Simulation summary

crystal  symmetry  case  theory  V/N [Å³/atom]  lab value
Cs$_{2}$MgH$_{4}$  #139  -  PBEsol  18.6  Cs2MgH4 (Pnma): volume = 23.59 Å³/atom (diffraction)
LiPbSeI  #160  -  rMS-RPBEl  29.9  -
Ba$_{3}$SnS$_{4}$  #25  at 6 GPa  r²SCAN  27.0  -
Nb6GaBi  Pm-3  -  HSE06  18.1  -
Rb$_{2}$In$_{2}$As$_{2}$O  #12  -  HSE06  28.0  -
Sc$_{2}$Ni$_{3}$Pt  #166  -  SevenNet-l3i5 (machine-learned potential)  14.7  -
CsAuAlF$_{6}$  #5  -  SevenNet-0 (machine-learned potential)  19.7  -
BaAuSi$_{3}$  #107  -  OFR2  20.2  -